Simulation summary

Ga2YZn2 (Fmmm) / HSE06 / average DOS within approximately ±0.4 eV of the Fermi level: 0.206 states/eV per atom
AuNbTiZr (Cmm2) / r2SCAN / average DOS within approximately ±0.4 eV of the Fermi level: 1.004 states/eV per atom / maximum zone-centre vibrational frequency of the computational cell: 248.7 cm⁻¹
TiV2C2 (R-3m) / r2SCAN / ρ: 5.462 g/cm^3 / average nearest-neighbor distance: 2.036 Å / lattice parameter a: 2.957 Å / c-axis lattice parameter: 20.93 Å / mean bond length between the Ti site and its 6 nearest neighbours: 2.160 Å
WNi3Ga2 (P4/mmm) / HSE06 / elastic modulus C33: 222.5 GPa / elastic modulus C44: 124.3 GPa / Hill-averaged Poisson ratio: 0.348 / longitudinal sound speed in the polycrystalline material: 5.140 km s⁻¹ / transverse acoustic velocity vT in polycrystalline form: 2.480 km s⁻¹ / θD^el: 360.0 K
CdSnGe2O6 (R3) / rVV10 (remark: doubtful: it relaxed to a cell whose proportions differ from the given one's by over 8%; without LO-TO splitting) / highest phonon wavenumber at q = 0 (without LO–TO splitting): 638 cm⁻¹
Ta2W2Al (I4/mmm) / HSE06 / lowest zone-center optical phonon frequency (negative if imaginary): 99.50 cm⁻¹
fcc platinum / PET-OMAD-S (machine-learned potential) / volume per atom: 15.0 Å³/atom; vs experiment: volume 15.08 Å³/atom (diffraction)
AcGaLi2SSe3 (Cm) / r2SCAN / lowest zone-center optical phonon frequency (negative if imaginary): 74.01 cm⁻¹ / relative permittivity εr (electronic contribution, averaged over directions): 5.785 / static refractive index n(0) averaged over directions: 2.405
GaBr (C2/m) / LDA (remark: without LO-TO splitting) / highest phonon wavenumber at q = 0 (without LO–TO splitting): 330 cm⁻¹
Ta5Fe (P4/mmm) / MACE-MPA-0 (machine-learned potential) / E_form: -0.04 eV atom⁻¹
alpha-nitrogen (N), at 2 GPa / rVV10 (remark: without LO-TO splitting) / highest phonon wavenumber at q = 0 (without LO–TO splitting): 2328 cm⁻¹; vs experiment: N2 (Pa-3) at ambient pressure: highest zone-centre phonon 2328 cm⁻¹ (Raman)
Rh4W (I4/mmm) / MS-B86bl / volume per atom: 14.1 Å³/atom
InAlPSb (Pmm2), at 3 GPa / PBEsol+D3 / volume per atom: 25.3 Å³/atom
SrNiF6 (R-3m), -4.5% biaxial strain in the (11-20) plane, other dimensions held / HSE06 / computed energy gap: 3.77 eV
Mo3Se7TaTe (P3m1) / BEEF-vdW / E_form: -0.60 eV atom⁻¹
W (Pm-3n), +1% uniaxial strain along [110] / HSEsol+SOC / volume per atom: 15.9 Å³/atom; vs experiment: unstrained W (Pm-3n): volume 16.42 Å³/atom (diffraction)
Hg3STe3Zn (R3m) / MACE-MPA-0 (machine-learned potential) / elastic modulus C44: 13.26 GPa / Hill-averaged Poisson ratio: 0.326 / longitudinal sound speed in the polycrystalline material: 2.936 km s⁻¹ / transverse acoustic velocity vT in polycrystalline form: 1.492 km s⁻¹ / θD^el: 155.6 K
AlNbW (Fmm2) / PBEsol / lowest zone-center optical phonon frequency (negative if imaginary): 92.31 cm⁻¹ / EPC constant λ: 0.366 / mean free path le of conduction electrons at 300 K: 5.553 nm
CaPt2SnZr (I-4m2) / PBEsol / E_form: -0.86 eV atom⁻¹
Na2CdSnTe4 (I-4) / r2SCAN (remark: without LO-TO splitting) / highest phonon wavenumber at q = 0 (without LO–TO splitting): 185 cm⁻¹
Au6CuZn2 (P-1) / PBEsol / ρ: 16.23 g/cm^3 / average nearest-neighbor distance: 2.674 Å / lattice parameter a: 4.049 Å / lattice constant b: 6.055 Å / c-axis lattice parameter: 6.385 Å / mean separation ⟨d⟩ between copper and its 12 closest neighbors: 2.741 Å
beryllium monoxide (Pm-3n) / r2SCANh / volume per atom: 8.3 Å³/atom; vs experiment: BeO (P63mc): volume 6.90 Å³/atom (diffraction)
BaMg2S3 (Immm) / LDA / computed energy gap: 1.82 eV
FePO (P21/c) / AM05+SOC / average DOS within approximately ±0.4 eV of the Fermi level: 0.799 states/eV per atom / largest local magnetic moment (spin contribution): 1.060 μB / largest single-atom μ_orb (magnitude): 0.047 μB
dimanganese nitride (P63/mmc), at 6 GPa / HISS (remark: without LO-TO splitting) / highest phonon wavenumber at q = 0 (without LO–TO splitting): 678 cm⁻¹
ordered AgTe0.5S1.5 (Cc) / mBEEF / computed direct gap Eg,dir: 1.284 eV
AuMgRbSe2 (P2/c) / SevenNet-l3i5 (machine-learned potential) / GH: 6.21 GPa / VRH-averaged elastic modulus E: 16.58 GPa / Hill-averaged Poisson ratio: 0.336 / longitudinal sound speed in the polycrystalline material: 2.210 km s⁻¹ / transverse acoustic velocity vT in polycrystalline form: 1.099 km s⁻¹ / θD^el: 118.1 K
AgNaS (F-43m) / PBEsol / bulk modulus K: 50 GPa
SrMgS2O8 (R-3), +3% biaxial strain in the (0001) plane, other dimensions held / HSE06 / computed energy gap: 7.64 eV
Be2SSe3TeZn3 (Cm) / HSE06 / E_form: -0.83 eV atom⁻¹
N2Ta3 (R-3c) / rSCAN / average DOS within approximately ±0.2 eV of the Fermi level: 0.431 states/eV per atom
AgLiS4Sc2 (I-4) / r2SCAN / computed direct gap Eg,dir: 2.768 eV